First-principles data

Nb₈Au [I4/mmm], (1 0 0) facet, 4.8 Å thick by DFT (r2SCAN) → WF 3.60 eV
CSnPb₂ [Pmn2₁] by OFR2 → density of electronic states g(E) within roughly 0.4 eV on either side of the Fermi level 0.425 states/eV per atom
Sc₂CoSi₂ [P4/mbm], (1 0 0) facet, 6.1 Å thick by DFT (r2SCAN) → average nearest-neighbor distance 2.402 Å, slab thickness between the outermost nuclei 4.886 Å, minimum interatomic distance 2.189 Å
BaAgCuAs₂ [P4/nmm] by DFT (PBEsol) → computed VBM–CBM gap 0.00 eV
Pb₆Se₅Te [P-3m1], (10-10) facet, 11.3 Å thick by MS0 → computed direct gap E_g,dir 0.864 eV
Li₅AgCu [Imm2] by r²SCAN+D3(BJ) → density of electronic states g(E) within roughly 0.4 eV on either side of the Fermi level 0.331 states/eV per atom
Hf3ZrC2Sn2 [P3m1], (11-20) surface, 8.3 Å film by HISS (remark: doubtful: it includes the strain energy of another functional's geometry) → surface energy 2.22 J m-2
ScCrO₄ [I4₁/amd], W on the Cr site (W(Cr)), substituted fraction x = 1/6 by HSE12 → density of electronic states g(E) within roughly 0.4 eV on either side of the Fermi level 0.000 states/eV per atom, net spin magnetization integrated over the cell 6 Bohr magnetons, largest single-site spin moment (m_max) 1.621 Bohr magnetons
thortveitite (Sc₂Si₂O₇) [C2/m], Ir on the Si site (Ir(Si)), substituted fraction x = 1/8 by optB86b-vdW (remark: doubtful: it includes the strain energy of another functional's geometry) → substitution energy E_sub 8.82 eV
Ti₅TaCo₆ [Cmmm], (0 1 0) facet, 6.3 Å thick by EAM (force field) → surface energy 1.62 J m-2
CoAl [P2₁3] by DFT (PBEsol) → density of electronic states g(E) within roughly 0.2 eV on either side of the Fermi level 0.774 states/eV per atom
Hf2TaSe6 [R-3], sheet, 4 layers by rVV10 → energy of cleavage 0.45 J m-2
Sc6SbAs3S2 [P-1], neutral As-on-Sc antisite (next to 3 As and 3 S), 36-atom cell, from the pure elements by rev-vdW-DF2 (remark: doubtful: it includes the strain energy of another functional's geometry) → formation energy E_f 4.07 eV
Au₂Ag [Pnma] by r²SCAN+SOC → computed VBM–CBM gap 0.00 eV
La₃Se₂S [P-3m1], neutral antisite Se on the S sublattice (Se(S)), 24 atoms per supercell, pure elements as reference by DFT (r2SCAN) → formation energy E_f 0.40 eV
ScHf₂Si₂ [P4/mbm], Sn on the Si site (Sn(Si)), substituted fraction x = 1/12 by rVV10 → density of electronic states g(E) within roughly 0.4 eV on either side of the Fermi level 0.802 states/eV per atom
MgHgTe₂ [Pmn2₁], Ag on the Hg site (Ag(Hg)), substituted fraction x = 1/8 by PET-OMat-S (machine-learned potential) → substitution energy E_sub 0.32 eV
EuFeO3 [Pnma] by hybrid DFT (HSE06) (remark: not the ground state; doubtful: the run may have ended in a false, metastable or unconverged electronic or spin state) → computed VBM–CBM gap 0.00 eV [lab value: EuFeO3 (Pnma): band gap = 2.5 eV (film, spectroscopic ellipsometry)]
Hf2MoPtSi2 [Pmc21], Ga substituting for Si (site 1 of 2), 1 in 8 by r²SCAN+SOC (remark: doubtful: it includes the strain energy of another functional's geometry) → substitution energy E_sub 0.82 eV
Sr₂Au₂Al [Fdd2], (1 0 0) facet, 5.4 Å thick by SevenNet-0 (machine-learned potential) → surface energy 0.47 J m-2
Sc₅SeS₅ [C2/m], (1 0 0) facet, 16.4 Å thick by DFT (r2SCAN) → density of electronic states g(E) within roughly 0.2 eV on either side of the Fermi level 0.362 states/eV per atom
Mn₃Fe₄Co [C2/m], neutral Mn vacancy (V(Mn)) (next to 2 Co, 4 Fe and 2 Mn), 32 atoms per supercell by DFT (PBEsol) (remark: doubtful) → density of electronic states g(E) within roughly 0.4 eV on either side of the Fermi level 1.251 states/eV per atom, spin polarization near the Fermi level 22.93 %, net spin magnetization integrated over the cell 46.29 Bohr magnetons, largest single-site spin moment (m_max) 2.391 Bohr magnetons
GaB₅P₆ [P1] by hybrid DFT (HSE06) → computed max. energy gap near E_F 0.801 eV, computed E_LUMO − E_HOMO 0.801 eV
AlSb [F-43m], vanadium on the Al site, substituted fraction x = 1/16 by DFT (r2SCAN) → substitution energy E_sub 1.24 eV